ZrTiMoCu [F-43m] / DFT-HSE06 / calculated band gap: 0.00 eV
chalcopyrite CGSe, +0.75% biaxial strain in the (110) plane / r²SCAN+D3(BJ) / energy relative to the unstrained cell: 1.021 meV/atom / mean in-plane stress, positive in tension: 1.011 GPa
CaLaGaSi [Amm2, No. 38] / DFT-r2SCAN / density of states within about 0.4 eV of the Fermi level: 0.451 states/eV per atom
PtSnS2Se [C2/m] / DFT-HSE06 / calculated smallest direct gap: 1.724 eV / hole mass (harmonic mean over directions): 0.830 m_e
Li3SbS4 [P-43m], +0.5% biaxial strain in the (001) plane / DFT-PBEsol (remark: doubtful) / static dielectric constant: 7.1
K₂PtAs₂ [Cmcm, No. 63] / DFT-HSE06 / density: 4.886 g/cm³ / mean distance to the nearest neighbour: 2.802 Å / lattice constant a: 6.512 Å / lattice constant b: 14.24 Å / lattice constant c: 6.203 Å / mean distance from the As site to its 3 nearest neighbours: 2.475 Å [lab value: a = 6.465 Å (on the paper's own axes)]
YCuGa₅ [P4/mmm, No. 123] / vdW-DF-C09 / density of states within about 0.2 eV of the Fermi level: 0.386 states/eV per atom
zinc orthogermanate [Cmmm, No. 65], on the lattice of Zn2SnO4 / PBE0 (remark: without LO-TO splitting) / highest zone-center phonon: 661 cm-1 [lab value: unstrained Zn2GeO4 (R-3): highest zone-centre phonon = 802 cm⁻¹ (micro-Raman)]